When B2 LaZn is calculated with r2SCAN meta-GGA, the ΔE_f is -0.33 eV/atom. In experiments on it, the formation enthalpy is -59.99 kJ/mol (powder, 298 K, solution calorimetry in liquid tin).
We ran r2SCAN meta-GGA on Nb2NiO6 (space group Pbcn, No. 60) and found that its ΔE_f is -2.55 eV/atom.
When CrFe3N4 (space group P-4m2, No. 115) is calculated with r2SCAN meta-GGA, the ΔE_f is -0.28 eV/atom.
When BaBe4N4Sr (space group P4/mmm, No. 123) is calculated with r2SCAN+rVV10, the ΔE_f is -1.17 eV/atom.
We ran r2SCAN meta-GGA on Rb4Cu8ScGa11O24 (space group P2/m) and found that its ΔE_f is -1.67 eV/atom.
We ran r2SCAN+D4 on BrSbSe (space group P21/m, No. 11) and found that its ΔE_f is -0.47 eV/atom.
We ran r2SCAN+rVV10 on F6Ge2Zn (space group Pmn21, No. 31) and found that its ΔE_f is -2.34 eV/atom.
We ran r2SCAN+rVV10 on Mg12MoTe16Zn3 (space group I-42m, No. 121) and found that its ΔE_f is -0.79 eV/atom.
We ran r2SCAN meta-GGA on KLiNb2O4 (space group P63/mmc, No. 194) and found that its ΔE_f is -2.46 eV/atom.
When AlB2-type B2Ti is calculated with GGA-PBEsol, the ΔE_f is -1.12 eV/atom. As measured, it has a formation enthalpy of -321.9 kJ/mol (298 K, electromotive force).
We ran r2SCAN+rVV10 on Hf6KN8 (space group P-3m1, No. 164) and found that its ΔE_f is -1.78 eV/atom.
When C2CrRe3 (space group P-6m2, No. 187) (without spin polarization) is calculated with r2SCAN meta-GGA, the ΔE_f is -0.02 eV/atom.